[PBEsol] Ru: the Ru(0001) surface with 1 F and 2 H added, structure 93ef1a: energy relative to the initial configuration = -3.74 eV
[r2SCAN+rVV10] Ba2ZnN2 (I4/mmm): volume = 22.1 A^3/atom; vs measured: volume 22.51 Å³/atom (diffraction)